DFT results

crystal, space group, system, method, remark, result, experiment
rhombohedral WHfC2, "R-3m, no. 166", "uniaxial ε_[1-100] = +2%, ε_⊥ = 0", DFT (PBE), -, nearest-neighbor distance averaged over all atoms 2.236 Å; shortest C–neighbor distance in the first coordination shell 2.216 Å; longest C bond length in the first coordination shell 2.315 Å, -
B20 iron monosilicide, -, -, DFT (r2SCAN), without LO-TO splitting, ω_max(Γ) 489 cm^-1, "highest zone-centre phonon 436 cm⁻¹ (cubic B20, Raman scattering)"
orthorhombic PZT 50/50 (Pb2ZrTiO6), "Pmm2, no. 25", "(001) biaxial strain, ε = -2.25%", DFT (PBE), doubtful, hole conductivity effective mass (directional harmonic mean) 0.555 m_e, -
β-silicon nitride, -, +4.5% strain applied along the [11-20] axis, hybrid DFT (HSE06), -, calculated band gap E_g 5.61 eV, unstrained Si3N4 (amorphous): band gap 5.0 eV (approximate value)
Sn, Pmmn, -, DFT (LDA), -, DOS near E_F (about ±0.4 eV) 0.548 states/eV per atom, -
trigonal W4S5Se3, "P3m1, no. 156", "(0001) biaxial strain, ε = -3%", AM05, -, effective mass of electrons 0.50 m_e, -
aluminum nitride (AlN), -, "uniaxial ε_[11-20] = -4.5%, ε_⊥ = 0", HSE06@PBE, -, calculated smallest direct gap 5.772 eV, unstrained AlN (P63mc): band gap 6.1 eV
tetragonal TiSnPb2O6, "P4/mmm, no. 123", -, DFT (PBE), -, ΔH_f -1.79 eV/atom, -
MnZn4, Im-3m, +1% uniaxial strain along [001], DFT (PBEsol), not the ground state, density 5.841 g/cm^3; nearest-neighbor distance averaged over all atoms 2.445 Å; shortest Zn–neighbor distance in the first coordination shell 2.445 Å; longest Zn bond length in the first coordination shell 2.445 Å; mean ε_trans -0.500 %, -
rutile-type cobalt fluoride, -, -, hybrid DFT (HSE06), -, calculated band gap E_g 4.95 eV, -
pyrite-type platinum diarsenide, -, -, WC, without LO-TO splitting, ω_max(Γ) 285 cm^-1, -
Al5InN6, P4/mmm, -, DFT (PBEsol), -, ΔH_f -1.02 eV/atom, -
hexagonal AlCuAu2, "P-6m2, no. 187", P = 4 GPa, DFT (PBEsol), doubtful, DOS near E_F (about ±0.2 eV) 0.226 states/eV per atom, -
B31 nickel monosilicide, -, "(001) biaxial strain, ε = +1.6%", CHGNet 0.3.0 (machine-learned potential), -, strain-induced change in total energy 1.810 meV/atom; ⟨σ_∥⟩ (tension positive) 1.657 GPa, -
W2MoS4Se2, -, "sheet, -1.5% biaxial strain in its plane", Stillinger-Weber (force field), -, strain-induced change in total energy 6.151 meV/atom; mean in-plane 2D stress (positive = tensile) -2.326 N/m, -
trigonal Sc2TeSe, "P3m1, no. 156", "(0001) biaxial strain, ε = +1.6%", r²SCAN+D3(BJ), -, calculated band gap E_g 0.00 eV, -
trigonal Al2Hf8C3N3, "P3m1, no. 156", -, PET-OMat-S (machine-learned potential), -, compression modulus 178 GPa, -
demicheleite-(Br) (BiSBr), Pnma, +1% biaxial strain in the (010) plane, PET-MAD-S 1.6+D3(BJ) (machine-learned potential), -, strain-induced change in total energy 0.654 meV/atom; ⟨σ_∥⟩ (tension positive) 0.385 GPa, -
rhombohedral Al2AsSb, "R3m, no. 160", -, DFT (PBE), -, calculated band gap E_g 0.39 eV, -
trigonal Nb2ZrHf3N6, "P3m1, no. 156", "(0001) biaxial strain, ε = -1%", DFT (PBE), -, volume per atom 11.4 Å3/atom, -
orthorhombic TiTaO4, "Cmmm, no. 65", -, DFT (r2SCAN), -, magnetic moment 0.14 μB/atom, -
Li8PtO6, R-3, at 2.5 GPa, HSE06@PBE, -, calculated smallest direct gap 4.038 eV, -
BaSr2O3, P-3m1, -3% uniaxial strain along [0001], AM05, -, calculated smallest direct gap 2.714 eV, -
hexagonal Ru2Nb, "P6422, no. 181", P = 4.5 GPa, DFT (PBE), -, volume per atom 15.2 Å3/atom, -